CeCo2Al8 (Pbam): theory against experiment

Volume. Calculations give 15.99 Å³/atom with r2SCAN meta-GGA. Experiment gives 16.40 Å³/atom (293 K, diffraction).